PBEsol gives MnTaRb2F6 (#225) (remark: without LO-TO splitting) an ω_max(Γ) of 411 1/cm.
MACE-MPA-0 (machine-learned potential) predicts that Al2AsSb (#156) (-1% biaxial strain in the (0001) plane) has an average volume per atom of 26.0 Å3/atom.
PBEsol gives LiAu3Lu4 (#123) an elastic constant C33 of 102.5 GPa, an elastic constant C44 of 39.81 GPa, a VRH Poisson's ratio of 0.274, a vL (polycrystal) of 3.159 km/s, an isotropic aggregate VS of 1.764 km/s and a Debye temperature from elastic constants of 210.4 K.
PBEsol+D3(BJ) gives Cd2Mg2S3Te (#65) a formation enthalpy of -0.90 eV per atom.
HSE06 predicts that SrH2GeO2BrCl (#8) has a calculated band gap Eg of 3.80 eV.
HSE06 predicts that HfSrO3 (#63) (-1% biaxial strain in the (001) plane) has a calculated band gap Eg of 5.54 eV. Measurements on unstrained HfSrO3 (cubic perovskite, Pm-3m) find a band gap of 6.1 eV.
PBEsol predicts that GaTlPAs (#160) has a calculated band gap Eg of 0.00 eV.
r2SCAN gives Ta2Si (I4/mcm) (+2.4% biaxial strain in the (110) plane) a lowest zone-centre optic mode frequency (negative when imaginary) of 93.62 1/cm.
LDA gives Al2CdZn2Se6 (#1) an average volume per atom of 24.1 Å3/atom.
revTPSS gives Cu3AsS4 (#215) (+2.4% biaxial strain in the (001) plane) a density of states within about 0.2 eV of the Fermi energy of 0.323 states/eV per atom.
B1WC predicts that TlPS2Se2 (P1) (on the lattice of InPS2Se2) has a calculated lowest direct bandgap of 2.091 eV.
PBEsol gives Ag3AuSc2 (#99) a lowest zone-centre optic mode frequency (negative when imaginary) of 79.05 1/cm.
SCAN+rVV10 predicts that L12 Ni3Sn (Pm-3m) (+0.8% uniaxial strain along [001]) has a density of states within about 0.2 eV of the Fermi energy of 0.654 states/eV per atom, a mean Fermi velocity ⟨vF⟩ of 1.514 10⁵ m/s, a strain energy per atom of 0.333 meV atom⁻¹ and an axial stress under uniaxial loading (tensile positive) of 1.086 GPa.
HSE06 gives PdPtH6 (R-3) (remark: without LO-TO splitting) an ω_max(Γ) of 2109 1/cm.
r²SCAN50 predicts that Sn3Ge3Se3STe2 (#8) (remark: doubtful: it includes the strain energy of another functional's geometry) has an E_mix (ref. Sn3Ge3Se4Te2 and Sn3Ge3S4Te2, both Cm) of -6.688 meV atom⁻¹.
PBEsol gives Ta2O5 (Pmmn) (-3% biaxial strain in the (001) plane, other dimensions held) a calculated lowest direct bandgap of 3.116 eV. As measured, unstrained Ta2O5 (Amm2) has a band gap of 4.0 eV (powder, diffuse reflectance).
SG4 gives Al2ZnCu4Hf (#123) an average volume per atom of 13.7 Å3/atom.
r2SCAN gives Nb2Os (P-3m1) an average volume per atom of 16.5 Å3/atom.
PBEsol gives Al2Ga2BSb5 (#160) an average volume per atom of 26.6 Å3/atom.
PBEsol gives SnCaLa2O6 (#148) a Voigt–Reuss–Hill shear modulus of 53.79 GPa, a modulus of elasticity (Hill average) of 137.5 GPa, an elastic constant C11 of 216.7 GPa, an elastic constant C12 of 95.33 GPa and an elastic constant C13 of 45.74 GPa.
PBEsol gives InYSe2 (#166) (remark: doubtful: it relaxed to a cell whose proportions differ from the given one's by over 8%) an average volume per atom of 27.1 Å3/atom.
HSE06 gives half-Heusler RuZrTe a calculated lowest direct bandgap of 1.905 eV.
HSE06 predicts that YScSb (P4/nmm) has a density of states within about 0.2 eV of the Fermi energy of 0.621 states/eV per atom, a Voigt–Reuss–Hill shear modulus of 47.98 GPa, a modulus of elasticity (Hill average) of 118.7 GPa, an elastic constant C11 of 119.9 GPa, an elastic constant C12 of 60.76 GPa and an elastic constant C13 of 38.02 GPa.
PBEsol predicts that Al2SrO4 (#5) (+1.5% biaxial strain in the (010) plane, other dimensions held) has a static dielectric constant of 13.3.
LDA gives CrW2Ta (#44) a density of states within about 0.2 eV of the Fermi energy of 0.435 states/eV per atom and a mean Fermi velocity ⟨vF⟩ of 6.716 10⁵ m/s.
PBEsol gives LiAuNb (#67) (at 3 GPa) (remark: without LO-TO splitting) an ω_max(Γ) of 424 1/cm.
vdW-DF2 predicts that Nb3TiZr4Ge4 (#121) (remark: doubtful) has an E_mix (ref. ZrTiGe and ZrNbGe, both P4/nmm) of -1.706 meV atom⁻¹.
r2SCAN gives VZn4PN6 (#8) a reciprocal of the direction-averaged inverse hole effective mass of 0.950 m_0.
PBEsol predicts that ScZnPO (R-3m) (remark: doubtful) has a static dielectric constant of 24.8.
PBEsol predicts that Cd4BeSeTe4 (#160) has a calculated lowest direct bandgap of 0.577 eV.
PBEsol predicts that BiYK2Te4 (#10) has an average volume per atom of 35.2 Å3/atom.
PET-OMat-S+D3(BJ) (machine-learned potential) predicts that beta-MoSi2 has a lowest zone-centre optic mode frequency (negative when imaginary) of 185.2 1/cm.